Simulation summary

1. rhombohedral Br₃Cr (space group R3̄, rhombohedral): BLYP (remark: it relaxed far from the starting structure) E_f -0.9 eV per atom; vs observed: formation enthalpy = -432.6 kJ/mol (298.15 K)
2. mullite-type BiMn₂O₅: MS2 K_0 155 GPa; vs observed: bulk modulus = 138 GPa (synchrotron powder XRD in diamond anvil cell)
3. orthorhombic NdO₃Sc (space group Pnma, orthorhombic): DFT (r2SCAN) E_f -3.8 eV per atom
4. RuGa2 (space group Fddd): PET-OMATPES (a learned potential that was trained on r²SCAN), at its own relaxed structure and not DFT's cell volume per atom 14 Å^3/atom
5. NaCl-type SeSr: DFT (r2SCAN) static dielectric constant ε_0 10; vs observed: static permittivity = 8.5
6. monoclinic Cs₂Ge₃S₈Zn (space group P2₁/c, monoclinic): BLYP lattice constant a 7.525 angstrom, unit-cell parameter b 17.699 angstrom, lattice parameter c 16.510 angstrom, β 119.46 degrees
7. tetragonal As₂U (space group P4/nmm, tetragonal): AM05 cell volume per atom 20 Å^3/atom; vs observed: volume = 21.15 Å³/atom (diffraction)
8. santarosaite (B₂CuO₄): DFT-PBE μ_spin(Cu) 0.64 μ_B
9. rhombohedral CdCl₂ (space group R3̄m, rhombohedral): r²SCAN+D4 (remark: the highest polar mode's) ω_TO(Γ) 207 cm^-1
10. Ni3P (space group I-4): LAK cell volume per atom 11 Å^3/atom; vs observed: volume = 10.98 Å³/atom (diffraction)
11. monoclinic Ba₂O₁₅P₅Rb (space group Pc, monoclinic): DFT (r2SCAN) cell volume per atom 15 Å^3/atom; vs observed: volume = 14.94 Å³/atom (173 K, diffraction)
12. cubic AlNbNi₂ (space group Fm3̄m, cubic): rev-vdW-DF2 net magnetic moment μ 0.0 Bohr magnetons per atom
13. green phase BaCuO₅Y₂: r²SCANh lattice constant a 12.137 angstrom, unit-cell parameter b 5.649 angstrom, lattice parameter c 7.140 angstrom; vs observed: a = 12.175, b = 5.659, c = 7.129 Å (293 K, diffraction, on the paper's own axes)
14. Ba6BiB3S12 (space group P21/c): hybrid DFT (HSE06) computed smallest valence-to-conduction band separation at the same k-point 3.51 eV
15. rhombohedral BiS₂Tl (space group R3̄m, rhombohedral): DFT-PBE cell volume per atom 28 Å^3/atom; vs observed: volume = 26.59 Å³/atom (295 K, diffraction)
16. η-AuSn₄ (space group Ccce, orthorhombic): rVV10 E_f -0.1 eV per atom; vs observed: AuSn4 (phase not stated): formation enthalpy = -0.0802 eV/atom (298.15 K)
17. orthorhombic HgO₄S (space group Pmn2₁, orthorhombic): r²SCANh computed smallest valence-to-conduction band separation at the same k-point 3.45 eV
18. CuSe3Br (space group Pmna): DFT (r2SCAN) lattice constant a 14.378 angstrom, unit-cell parameter b 4.860 angstrom, lattice parameter c 7.540 angstrom; vs observed: a = 14.363, b = 4.488, c = 7.696 Å (diffraction, on the paper's own axes)
19. CrB-type NiPr: hybrid DFT (HSE06) E_f -0.3 eV per atom; vs observed: formation enthalpy = -56.2 kJ/mol (by direct synthesis calorimetry)
20. orthorhombic GaLaO₃ (space group Pnma, orthorhombic), on the r2SCAN structure: an optimally tuned hybrid with spin-orbit coupling computed E_g 6.0 eV; vs observed: band gap = 4.4 eV
21. rock-salt SmTe (space group Fm-3m), 4f electrons in the valence: RPBE net magnetic moment μ 3.0 Bohr magnetons per atom
22. triclinic AgI₃O₉Pd (space group P1̄, triclinic), on the r2SCAN structure: r²SCAN0 computed smallest valence-to-conduction band separation at the same k-point 4.40 eV
23. rock-salt SYb (space group Fm3̄m, cubic): r²SCAN-L (remark: the same as its TO mode, since it is a metal in this method) ω_LO(Γ) 222 cm^-1; vs observed: zone-centre LO phonon = 276 cm⁻¹ (77 K, IR)
24. MgO: r²SCANh K_0 171 GPa; vs observed: bulk modulus = 162.2 GPa (298 K, isothermal)
25. B2 ScCu (space group Pm-3m): optB86b-vdW lattice constant a 3.228 angstrom; vs observed: a = 3.256 Å (CsCl type, 298 K)
26. 1T-Se₂Ti: r²SCANh K_0 27 GPa
27. AlSb (space group F-43m): OFR2 longitudinal acoustic velocity (v_L) 4.79 km s⁻¹, transverse speed of sound 2.69 km s⁻¹, T_D 288 K; vs observed: longitudinal speed of sound = 4.85 km/s (298 K), transverse speed of sound = 2.84 km/s, Debye temperature = 292 K (zincblende, 300 K)
28. cubic N₂O₆Sr (space group Pa3̄, cubic): HSEsol static dielectric constant ε_0 6; vs observed: static permittivity = 5.33 (292 K, at 200 kHz)
29. triclinic Au₂K₂S₄Sn (space group P1̄, triclinic): DFT-PBE E_f -0.7 eV per atom
30. tetragonal CoCu₂S₄Sn (space group I4̄2m, tetragonal): DFT (r2SCAN) lattice constant a 5.388 angstrom, lattice parameter c 10.710 angstrom; vs observed: a = 5.396, c = 10.789 Å (diffraction)
31. orthorhombic CaCl₂ (space group Pnnm, orthorhombic): LAK E_f -2.8 eV per atom; vs observed: formation enthalpy = -2.749 eV/atom
32. A15 GeV₃: r²SCAN+D3 E_f -0.4 eV per atom; vs observed: formation enthalpy = -141.2 kJ/mol (cubic, 298 K)